DFT results

1. ScAlN2 (space group Pmmn, no. 59): PW91 (remark: doubtful: it includes the strain energy of another functional's geometry) formation energy -1.80 eV per atom
2. one-dimensional long-period superstructure PdCu3 (space group P4/mmm, no. 123), at 4.5 GPa: GGA-PBEsol relative change in volume ΔV/V0 -2.365 %
3. Zr2WTiSi4 (space group Pm, no. 6), -2.4% uniaxial strain along [100], other dimensions held: LDA electronic DOS in a window of about ±0.2 eV centered on the Fermi energy 0.533 states/eV per atom, strain energy 10.73 meV per atom, uniaxial stress σ (positive in tension) -9.078 GPa
4. Ba2ZrNbO6 (space group Fm-3m, no. 225): r²SCAN formation energy -3.34 eV per atom
5. Pt5Pd2NiSi8 (space group Pm, no. 6), +2.4% uniaxial strain along [010], other dimensions held: PET-OMat-S (machine-learned potential) strain energy 5.577 meV per atom, uniaxial stress σ (positive in tension) 4.922 GPa
6. MgZn3O4 (space group Pmm2, no. 25), +1.6% uniaxial strain along [100]: rigid-ion Morse (force field) strain energy 0.834 meV per atom, uniaxial stress σ (positive in tension) 1.383 GPa
7. Ti3Nb2Al3 (space group P63/mcm, no. 193): PET-MAD-S 1.6 (machine-learned potential) bulk modulus B0 116 GPa
8. LaBO3 (space group Pnma, no. 62), at 3 GPa: GGA-PBEsol theoretical Eg (direct) 4.941 eV
9. Li2InSn (space group Fm-3m, no. 225): r²SCAN (remark: doubtful) Fermi-surface average of vF 12.12 10⁵ m/s
10. InGa4As5 (space group Imm2, no. 44), +2% biaxial strain in the (001) plane: GFN1-xTB (tight binding) strain energy 4.600 meV per atom, mean in-plane stress (negative in compression) 1.490 GPa
11. CuIn4 (space group I4/mmm, no. 139): GGA-PBE formation energy 0.06 eV per atom
12. HfZr2TiO8 (space group C222, no. 21): LDA (remark: doubtful: it includes the strain energy of another functional's geometry) formation energy -3.69 eV per atom
13. ilmenite-type MnSnO3: GGA-PBEsol cell volume per atom 12.0 A^3/atom [lab value: volume 12.02 Å³/atom (diffraction)]
14. NaLaZr2O6 (space group Amm2): r²SCAN theoretical band gap 3.98 eV
15. ZrTiS4 (space group P-4m2, no. 115), at 8 GPa: HSE06+D3(BJ) theoretical band gap 0.75 eV
16. gray tin (Sn): GGA-PBEsol theoretical density 5.646 g/cm^3, mean nearest-neighbour distance 2.831 Å, lattice constant a 6.537 Å, mean Sn-site bond distance (CN = 4) 2.831 Å [lab value: density 5.77 g/cm³ (α (gray), 293 K), a = 6.491 Å (cubic (FCC lattice))]
17. H2HgSnO4 (space group Pmc21): r²SCAN longest Hg–neighbour distance in the first coordination sphere 2.665 Å
18. Ag3BO3 (space group R-3c): GGA-PBE (remark: doubtful) directional harmonic mean hole mass ⟨1/mh*⟩⁻¹ 2.560 mₑ
19. ZnSiCl6 (space group R-3): PBEsol+D3 conduction-band effective mass 0.50 mₑ
20. RuCuAl4 (space group P4/mmm, no. 123), +6.75% shear strain between [100] and [001]: GGA-PBEsol theoretical band gap 0.00 eV
21. Co9Cu5 (space group P3m1, no. 156), -0.8% biaxial strain in the (0001) plane: GGA-PBEsol lattice constant a 2.446 Å, lattice parameter c 28.65 Å, theoretical density 9.486 g/cm^3, mean nearest-neighbour distance 2.426 Å, minimum first-shell coordination distance d_min of Cu 2.446 Å, longest Cu–neighbour distance in the first coordination sphere 2.537 Å
22. WSSe (space group P-6m2, no. 187): GGA-PBE theoretical Eg (direct) 0.907 eV [lab value: WSSe (alloy, P63/mmc): optical gap 1.77 eV (1 layer, micro-photoluminescence peak)]
23. PtNiSi4 (space group R-3m, no. 166), on the lattice of CoNiSi4: GGA-PBEsol mean nearest-neighbour distance 2.248 Å, mean Pt-site bond distance (CN = 8) 2.366 Å
24. tetragonal HfO2, -3% biaxial strain in the (001) plane, other dimensions held: PET-OMAD-S (machine-learned potential) softest optical mode frequency at q = 0 (negative if unstable) 119.6 cm-1